Computed values

According to hybrid DFT (HSE06), Sn2Ge3O8 in C2/m (on the lattice of Zn2Ge3O8) has a calculated E_g (direct) of 2.851 eV.
At the DFT (r2SCAN) level, Cs2BaCd2S4 in C2/m, monoclinic shows a calculated E_g (direct) of 2.276 eV.
According to DFT (r2SCAN), ordered LiHf0.5Zr1.5N3 in Cm, monoclinic has a calculated E_g (direct) of 2.246 eV.
According to DFT (r2SCAN), Cd5Hg2Te7 in R3m (-1.5% biaxial strain in the (0001) plane) has a calculated E_g (direct) of 0.449 eV.
According to CAM-B3LYP, ordered Na2Al0.5Ga0.5F5 in C2/m, monoclinic (strained +1.8% in shear between [100] and [010]) has a calculated E_g (direct) of 11.41 eV and a median energy of optical transitions of 21.77 eV.
According to optB88-vdW, TiSi4C5 in R3m has a calculated E_g (direct) of 1.230 eV.
At the DD-RSH-CAM level, TlSbF6 in R-3m, rhombohedral (input structure in space group R-3m) shows a calculated E_g (direct) of 8.414 eV.
According to evGW0@PBEsol, MgCdSeTe in R3m (+1% biaxial strain in the (10-10) plane) has a calculated E_g (direct) of 1.818 eV.
According to GW (G0W0@r2SCAN), ScBN2 in P3m1, trigonal has a calculated E_g (direct) of 3.068 eV.
At the evGW@r2SCAN level, InB3N2P2 in Pmm2 (+3% biaxial strain in the (010) plane) shows a calculated E_g (direct) of 0.769 eV and a median energy of optical transitions of 2.664 eV.
At the DD-r2SCANH level, C28H32ZnO9 in C2 (on the lattice of C28H32CdO9) shows a calculated E_g (direct) of 5.375 eV.
Measurements on ZnTe (P63mc) find a band gap of 2.3 eV (nanostructure, micro-photoluminescence of single nanowires at room temperature). According to PBEsol+D3, wurtzite ZnTe in P6_3mc, hexagonal (+1.5% (11-20) biaxial strain) has a calculated E_g (direct) of 1.238 eV.
At the r2SCAN+rVV10 level, InAsSSe2 in P3m1, trigonal shows a calculated E_g (direct) of 0.764 eV.
According to DFT (PBEsol), ordered K0.5Rb2.5AgBr2 in C2/m, monoclinic (uniaxial strain ∥ [100]: -0.75%) has a calculated E_g (direct) of 1.962 eV.
At the hybrid DFT (HSE06) level, SrMg2O3 in Immm, orthorhombic shows a calculated E_g (direct) of 4.980 eV and a harmonic average of the effective mass of holes over crystal directions of 0.886 m_e.
At the hybrid DFT (HSE06) level, ordered Ga0.2In0.6Al0.2N in R3m, rhombohedral shows a calculated E_g (direct) of 1.169 eV and a harmonic average of the effective mass of holes over crystal directions of 0.370 m_e.
According to GW (G0W0@PBE), ordered InGa0.5Al0.5O3 in Cm, monoclinic (+1% (010) biaxial strain) has a calculated E_g (direct) of 3.329 eV.
At the GW (G0W0@r2SCAN) level, PbZrO3 in Pbam, orthorhombic shows a calculated E_g (direct) of 3.728 eV.
At the evGW0@r2SCAN level, BiS2 in C2/m, monoclinic (uniaxial strain ∥ [001]: -1.6%) shows a calculated E_g (direct) of 1.754 eV.
According to mBJ, ordered Ag2Al0.5Ga0.5BS4 in C2, monoclinic has a calculated E_g (direct) of 3.065 eV.
As measured, unstrained MgGeO3 (Pbca) has an optical gap of 5.68 eV (polycrystal, 295 K, diffuse reflectance). According to MN15, post-perovskite MgGeO3 in Cmcm (-0.5% biaxial strain in the (001) plane) has a calculated E_g (direct) of 7.239 eV.
At the HSE06+D3(BJ) level, BrI in Cmcm (started as Cmc21) shows a calculated E_g (direct) of 2.224 eV.
According to DD-r2SCANH, Rb2ZrI3Br3 in R-3m, rhombohedral (2 GPa) has a calculated E_g (direct) of 3.372 eV.
At the hybrid DFT (HSE06) level, AcInOTe2 in P4/nmm, tetragonal shows a calculated E_g (direct) of 1.042 eV and a harmonic average of the effective mass of holes over crystal directions of 0.394 m_e.